Calculated properties

r2SCAN+rVV10 gives K2GaAlTe4 (I-4) an electron effective mass m_n* (density of states) of 2.3 mₑ, an effective density of states in the conduction band at 300 K of 9e+19 per cm³, a splitting between the lowest and second-lowest conduction bands of 0.90 eV, a hole effective mass of 0.55 mₑ, a hole density-of-states effective mass of 0.56 mₑ and an effective density of states for holes at T = 300 K of 1.1e+19 per cm³.
DFT (r2SCAN) gives La3Mg2Pd3In (Amm2) a bulk elastic modulus of 68 GPa.
DFT (r2SCAN) predicts that ZrTi2 (Cmcm, no. 63) has a real part of the dielectric constant at a wavelength of 633 nm of -3.5 and an optical dielectric constant (imaginary part, 633 nm) of 29.
DFT (r2SCAN) gives Sr2Pt2In3 (C2/m, no. 12) an average Bader volume per Sr atom of 20.0 Å³, an average Bader volume per Pt atom of 29.3 Å³ and an average Bader volume per In atom of 25.1 Å³.
hybrid DFT (HSE06) predicts that TlUV2O8 (P-3m1, no. 164) has a calculated min. direct gap of 3.37 eV.
r2SCAN+rVV10 predicts that Ti3P2S8 (P-3m1, no. 164) has a bulk resistivity times mean free path along the axis where the product is largest of 113 ×10⁻¹⁶ Ω m² and a transport spin polarization of 100 %.
DFT (r2SCAN) gives Zr2IrGa3 (P63/mmc) a magnitude of m_s(Zr) with SOC of 0.40 Bohr magnetons, a magnitude of m_s(Ir) with SOC of 0.22 Bohr magnetons and a net spin magnetic moment including spin–orbit interaction of 1.44 μB per formula unit.
DFT (r2SCAN) predicts that Y2Ir6B (Fm-3m, no. 225) has an average Bader charge of Y of 1.74 e, an average Bader charge of Ir of -0.61 e and an average Bader charge of B of 0.17 e.
DFT (r2SCAN) predicts that Zr3NbC2N2 (R-3m, no. 166) has a plasma energy of 6.10 eV, a Fermi velocity v_F (rms) of 7.54 ×10⁵ m/s, a figure of merit ρ_0λ of 10.4 ×10⁻¹⁶ Ω m², a minimum plasma frequency of 5.71 eV, a ħω_p (max) of 6.29 eV and an electrical resistivity times electron mean free path (ρ·λ) for transport along the best axis of 9.91 ×10⁻¹⁶ Ω m².
DFT (r2SCAN) gives VWCrRh9 (R3m, no. 160) an average Bader volume per V atom of 9.2 Å³, an average Bader volume per W atom of 12.9 Å³, an average Bader volume per Cr atom of 9.7 Å³ and an average Bader volume per Rh atom of 14.7 Å³.
r2SCAN + spin-orbit coupling gives RbYHg2F8 (C2/m, no. 12) a spin splitting of the valence band of 0.00 meV, a k-linear spin-splitting coefficient of the valence band of 0.00 eV Å, a CB spin splitting of 0.00 meV and a conduction-band spin-splitting coefficient α of 0.00 eV Å.
DFT (r2SCAN) gives YbLuRh4 (F-43m, no. 216) a N(E_F) with SOC of 2.02 per eV per atom.
DFT (r2SCAN) gives AgInF5 (Immm, no. 71) an effective mass of electrons along the crystallographic c axis of 1.6 mₑ, a m_e* along b of 3.8 mₑ and a m_e* along a of 7.3 mₑ.
r2SCAN+rVV10 predicts that HgReF6 (P-1, no. 2) has a net magnetic moment μ of 0.1 μ_B/atom.
r2SCAN+U predicts that RbLiPuO3 (P2_1/m, no. 11) has a volume of 17 Å^3/atom.
hybrid DFT (HSE06) predicts that SnS (Fddd, no. 70) has a calculated min. direct gap of 0.62 eV, a calculated E_g (with SOC) of 0.46 eV and a calculated minimum vertical band gap in the presence of SOC of 0.60 eV. Measurements on SnS (Pnma) find a band gap of 1.01 eV (powder, diffuse reflectance spectroscopy). Measurements on SnS (orthorhombic, Pnma) find a smallest direct gap of 1.3 eV (approximate).
DFT (r2SCAN) predicts that V2AuN (R-3m, no. 166) has a N(E_F) with SOC of 0.41 per eV per atom.
DFT (r2SCAN) gives Hf2Cu2Ga3 (C2/m, no. 12) a mean ε2 over 800–2500 nm (interband only, no Drude term) of 30.
DFT (r2SCAN) predicts that Ca3Pt4Si2 (C2/m, no. 12) has a heat of formation of -1.0 eV/atom.
r2SCAN shifted to the HSE06 gap predicts that CaYCuS3 (Cmcm) has a refractive index n_a at 589 nm of 2.63, an index of refraction along b at a wavelength of 589 nm of 2.57 and a refractive index along the c axis at 589 nm of 2.62.
DFT (r2SCAN) gives ScHfAu4 (C2/m, no. 12) an elastic modulus c11 of 279 GPa, an elastic modulus c12 of 110 GPa, an elastic modulus c13 of 103 GPa, an elastic modulus c22 of 194 GPa, an elastic modulus c23 of 135 GPa and an elastic modulus c33 of 207 GPa.
r2SCAN+rVV10 gives SrPd2Bi2 (C2/m, no. 12) an unscreened Drude plasma energy of 4.43 eV, a minimum Drude plasma frequency over polarization directions of 4.26 eV, a lowest plasmon frequency of 11.72 eV, a −Re(ε)/Im(ε) at a wavelength of 633 nm of 0.03, a solar absorptance of an opaque sample of 48 % and a luminous transmittance T_lum for a 10 nm thin film of 33 %.
r2SCAN+rVV10 predicts that TlSrZnBr5 (C2/c, no. 15) has a principal component of the electric field gradient at the zinc site of -1.12 ×10²¹ V/m², a Zn quadrupolar asymmetry parameter η_Q of 0.62, an unsigned quadrupole coupling constant (QCC) of Zn of 3.30 MHz and a highest pure quadrupole resonance frequency of zinc of 0.929 MHz.
DFT (r2SCAN) gives the Mössbauer signal from 151Eu nuclei in Eu2AmTaO6 (P2_1/c, no. 14) a Eu IS vs. EuF3 of -10.0 mm/s, a quadrupolar coupling constant at the Eu nucleus of -15.46 mm/s, a principal component of the electric field gradient at the europium site of -12.3 ×10²¹ V/m² and a Eu quadrupolar asymmetry parameter η_Q of 0.91.